Simulation summary

We ran DFT (r2SCAN) on trigonal PtPdTeO₆ in No. 163 (600 K) and found that its κL is 7.4 W/mK, its lattice contribution to thermal conductivity in the isotopically pure limit is 7.4 W/mK, its lattice thermal conductivity including grain-boundary scattering (100 nm grains) is 5.0 W/mK, its lattice heat diffusivity is 2.3 mm²/s, its heat capacity at constant volume (Cv) is 3.19 MJ/(m³ K) and its heat-capacity-weighted relative anharmonic linewidth (% of phonon frequency) is 1.6.

We ran r²SCAN+rVV10 on monoclinic In₂CdCu₂Se₅ in No. 8 (300 K) and found that its κL along a in a single 100 nm grain is 1.9 W/mK, its lattice thermal conductivity along the b axis within a single 100 nm grain is 2.5 W/mK and its phonon thermal conductivity in the c direction inside one 100 nm grain is 1.9 W/mK.

When holes in AsS2 in C2 is calculated with HSE06 with spin–orbit coupling, the Seebeck coefficient α for a doping density of 1e+18/cm³ at 300 K is 546 μV/K, the Seebeck coefficient α for a doping density of 1e+19/cm³ at 300 K is 350 μV/K, the Seebeck coefficient α for a doping density of 1e+20/cm³ at 300 K is 170 μV/K and the Seebeck coefficient α for a doping density of 1e+21/cm³ at 300 K is 55 μV/K.

When electron transport in orthorhombic bismuth telluride (Bi₂Te₃) in No. 42 is calculated with r²SCAN with spin–orbit coupling (remark: The undoped crystal's own electrons and holes change the coefficient by 10 μV/K or more up to 10¹⁸ per cm³ at 300 K, up to 10¹⁹ at 600 K and up to 10²⁰ at 900 K, and the second set's often at heavier doping and lower temperature too. Those values hang on the gap, and on giving electrons and holes the same relaxation time. r2SCAN usually makes a gap too narrow. HSE06 gives these bands a gap of 0.18 eV), the Seebeck coefficient α for a doping density of 1e+18/cm³ at 900 K is -39 μV/K, the Seebeck coefficient α for a doping density of 1e+19/cm³ at 900 K is -56 μV/K and the Seebeck coefficient α for a doping density of 1e+20/cm³ at 900 K is -113 μV/K.

When holes in monoclinic tin(II) oxalate (SnC₂O₄) in No. 15 is calculated with HSE06 with spin–orbit coupling, the Seebeck coefficient α for a doping density of 1e+18/cm³ at 600 K is 800 μV/K, the Seebeck coefficient α for a doping density of 1e+19/cm³ at 600 K is 601 μV/K, the Seebeck coefficient α for a doping density of 1e+20/cm³ at 600 K is 402 μV/K and the Seebeck coefficient α for a doping density of 1e+21/cm³ at 600 K is 201 μV/K.

We ran r²SCAN+rVV10 on trigonal palladium ditelluride (PdTe₂) in No. 164 and found that its max. phonon frequency is 182 cm⁻¹, its mean phonon frequency is 118 cm⁻¹, its Debye temperature ΘD based on the mean phonon frequency ⟨ω⟩ is 225 K, its width of the widest forbidden frequency range between phonon bands is 28 cm⁻¹, its zero-point energy is 21.9 meV/atom and its specific heat at constant volume at 298 K is 0.201 J g⁻¹ K⁻¹. In the lab, it shows a Debye temperature of 202 K (trigonal CdI2 type, single crystal, calorimetric, thermal relaxation calorimetry).

When electron transport in Th3P4-type zirconium(IV) nitride is calculated with r²SCAN with spin–orbit coupling (remark: The undoped crystal's own electrons and holes change the coefficient by 10 μV/K or more up to 10¹⁸ per cm³ at 900 K, and the second set's often at heavier doping and lower temperature too. Those values hang on the gap, and on giving electrons and holes the same relaxation time. r2SCAN usually makes a gap too narrow. HSE06 gives these bands a gap of 1.53 eV), the Seebeck coefficient α for a doping density of 1e+18/cm³ at 600 K is -531 μV/K, the Seebeck coefficient α for a doping density of 1e+19/cm³ at 600 K is -335 μV/K, the Seebeck coefficient α for a doping density of 1e+20/cm³ at 600 K is -154 μV/K and the Seebeck coefficient α for a doping density of 1e+21/cm³ at 600 K is -46 μV/K.

When Sb4Te3Se3 in Cm is calculated with r²SCAN with spin–orbit coupling (remark: The undoped crystal's own electrons and holes change the coefficient by 10 μV/K or more up to 10¹⁸ per cm³ at 300 K, up to 10¹⁹ at 600 K and up to 10²⁰ at 900 K, and the second set's often at heavier doping and lower temperature too. Those values hang on the gap, and on giving electrons and holes the same relaxation time. r2SCAN usually makes a gap too narrow. HSE06 gives these bands a gap of 0.06 eV), the intrinsic Seebeck coefficient along the direction of highest electrical conductivity at 300 K is -14 μV/K, the intrinsic Seebeck coefficient along the direction of highest electrical conductivity at 600 K is 8 μV/K, the intrinsic Seebeck coefficient along the direction of highest electrical conductivity at 900 K is 9 μV/K, the intrinsic S at T = 300 K along the principal axis with the second-largest σ is -28 μV/K, the intrinsic S at T = 600 K along the principal axis with the second-largest σ is -3 μV/K and the intrinsic S at T = 900 K along the principal axis with the second-largest σ is 3 μV/K.

We ran DFT (r2SCAN) on MoRu3 in P63/mmc and found that its average on-site harmonic force constant for molybdenum is 167 N/m and its average on-site harmonic force constant for ruthenium is 209 N/m.

When HfSnO4 in I41md (at 600 K) is calculated with DFT (r2SCAN), the size of cubic forces relative to harmonic forces in per cent for classical thermal motion is 19, the four-phonon scattering as a percentage of all scattering of heat-carrying phonons is 8 and the percentage of lattice thermal conductivity from wave-like tunnelling is 7.

We ran r²SCAN with spin–orbit coupling on holes in monoclinic BiLa₂O₅ in No. 14 (remark: The undoped crystal's own electrons and holes change the coefficient by 10 μV/K or more up to 10²⁰ per cm³ at 300 K, up to 10²⁰ at 600 K and up to 10²¹ at 900 K, and the second set's often at heavier doping and lower temperature too. Those values, of which some even have their sign reversed, hang on the gap, and on giving electrons and holes the same relaxation time. r2SCAN usually makes a gap too narrow. HSE06 gives these bands a gap of 0.11 eV) and found that its Seebeck coefficient α for a doping density of 1e+18/cm³ at 900 K is -2 μV/K, its Seebeck coefficient α for a doping density of 1e+19/cm³ at 900 K is 0 μV/K, its Seebeck coefficient α for a doping density of 1e+20/cm³ at 900 K is 14 μV/K and its Seebeck coefficient α for a doping density of 1e+21/cm³ at 900 K is 64 μV/K.

We ran DFT (r2SCAN) on tetragonal WTa₈ in No. 139 and found that its N(EF) including spin-orbit coupling is 1.12 per eV per atom and its binding energy per atom relative to free atoms (SOC included) is 7.54 eV per atom.

We ran DFT (r2SCAN) on hexagonal lithium zinc antimonide in No. 186 (remark: signs depend on the cell's orientation) and found that its second-order NLO tensor element d33 is -409 pm/V and its second-order NLO tensor element d31 is 42.7 pm/V.

We ran r²SCAN+U on tetragonal Co₂TeO₆ in No. 136 (remark: without LO-TO splitting) and found that its top zone-centre optical mode is 811 cm⁻¹.

When orthorhombic Cd₂MgO₃ in No. 36 is calculated with DFT (r2SCAN) (remark: signs depend on the cell's orientation), the r33^ion is -0.77 pm/V, the r13^ion is -0.66 pm/V, the r51^ion is -0.17 pm/V, the r23^ion is -0.41 pm/V and the r42^ion is -0.10 pm/V.

We ran r²SCAN with spin–orbit coupling on holes in wurtz-kesterite SnCdAg₂S₄ (remark: The undoped crystal's own electrons and holes change the coefficient by 10 μV/K or more up to 10¹⁸ per cm³ at 900 K, and the second set's often at heavier doping and lower temperature too. Those values hang on the gap, and on giving electrons and holes the same relaxation time. r2SCAN usually makes a gap too narrow. HSE06 gives these bands a gap of 1.59 eV) and found that its Seebeck coefficient α for a doping density of 1e+18/cm³ at 900 K is 418 μV/K, its Seebeck coefficient α for a doping density of 1e+19/cm³ at 900 K is 542 μV/K, its Seebeck coefficient α for a doping density of 1e+20/cm³ at 900 K is 349 μV/K and its Seebeck coefficient α for a doping density of 1e+21/cm³ at 900 K is 164 μV/K.